DFT results

CdPdYGe2 [I-4m2, no. 119]
functional: MACE-MPA-0 (machine-learned potential)
remark: without LO-TO splitting
highest optical phonon frequency at Γ: 250 cm^-1

Rb4HCl2Br [P2/m, no. 10]
functional: vdW-DF-cx
enthalpy of formation: -1.84 eV atom⁻¹

Mg2Ga2O5 [R3m]
functional: HSE06 hybrid DFT
electron effective mass: 0.29 m_e

HgMg3Te4 [Cmmm, no. 65]
functional: SevenNet-l3i5 (machine-learned potential)
frequency of the lowest Γ-point optical mode (negative values denote imaginary frequencies): 14.13 cm^-1

CSn3 [P3m1]
functional: r2SCAN meta-GGA
remark: without LO-TO splitting
highest optical phonon frequency at Γ: 591 cm^-1

WMoO6 [P4/n, no. 85]
functional: HSE06 hybrid DFT
computed band-gap energy: 1.67 eV

Na2KPOS3 [Cm, no. 8], +1.5% biaxial strain in the (001) plane
functional: r2SCAN meta-GGA
distance from oxygen to the furthest atom in its first coordination sphere: 1.531 angstrom
strain along the (001) plane normal: -2.187 %

Al2In2NP3 [Cm]
functional: PET-OMat-S (machine-learned potential)
mean atomic volume: 20.4 A^3/atom

Al2Se3 (dialuminum triselenide) [Cc, no. 9], -1% biaxial strain in the (001) plane
functional: HISS
computed direct gap Eg,dir: 3.481 eV
strain energy: 1.087 meV per atom
mean in-plane stress (negative in compression): -0.717 GPa
experiment: unstrained Al2Se3 (α, monoclinic, Cc): band gap = 3.1 eV

YKSe2 [P-3m1, no. 164]
functional: r2SCAN meta-GGA
enthalpy of formation: -2.03 eV atom⁻¹

stannite ZnCu2GeTe4, -1.5% uniaxial strain along [100]
functional: r2SCAN meta-GGA
strain energy: 0.881 meV per atom
uniaxial stress (tension positive): -0.684 GPa

LaTaO4 [I41/a], +3.6% biaxial strain in the (001) plane
functional: SCAN+rVV10
strain energy: 25.29 meV per atom
mean in-plane stress (negative in compression): 7.741 GPa

ZrWSi2 [P21/m, no. 11], on the lattice of WTiSi2
functional: r2SCAN+SOC
density of electronic states g(E) within roughly 0.2 eV on either side of the Fermi level: 0.346 states/eV per atom

geikielite (magnesium titanium trioxide)
functional: r2SCAN meta-GGA
remark: without LO-TO splitting
highest optical phonon frequency at Γ: 717 cm^-1
experiment: highest zone-centre phonon = 714 cm⁻¹ (powder, 293 K, Raman spectroscopy)

Ti3Y [P63/mmc, no. 194]
functional: HISS
computed band-gap energy: 0.00 eV

CaAg2Se2 [I4/mmm], on the lattice of SrAg2Se2
functional: HSE06 hybrid DFT
average nearest-neighbor distance ⟨dNN⟩: 2.909 angstrom
⟨dNN⟩ (Ca site, 8-fold coordination): 3.318 angstrom

SnCaBa2Te4 [P2/m, no. 10]
functional: DFT (PBEsol)
remark: without LO-TO splitting
highest optical phonon frequency at Γ: 171 cm^-1

Ni6SiGa [P4/mmm, no. 123]
functional: r2SCAN+rVV10
mean atomic volume: 10.6 A^3/atom

CuNiTiSi2 [I-4m2, no. 119]
functional: DFT (PBEsol)
frequency of the lowest Γ-point optical mode (negative values denote imaginary frequencies): 165.2 cm^-1

BeHg4S5 [I-4]
functional: MS1
computed direct gap Eg,dir: 0.539 eV

Al3PAs2 [P3m1, no. 156], +2.4% biaxial strain in the (0001) plane, other dimensions held
functional: DD-r2SCANH
computed band-gap energy: 2.28 eV

Pd2K4SO5 [Cm, no. 8]
functional: HSE06 hybrid DFT
theoretical density: 4.272 g cm⁻³
average nearest-neighbor distance ⟨dNN⟩: 2.236 angstrom
a: 5.769 angstrom
length of lattice vector b: 10.29 angstrom
c: 6.945 angstrom
β angle of the conventional unit cell: 114.8 °

Ba2RuH6 [Fm-3m]
functional: HSE06 hybrid DFT
computed direct gap Eg,dir: 3.460 eV

Ag3Zn2Mg3 [P-62m, no. 189]
functional: HSE06 hybrid DFT
computed band-gap energy: 0.00 eV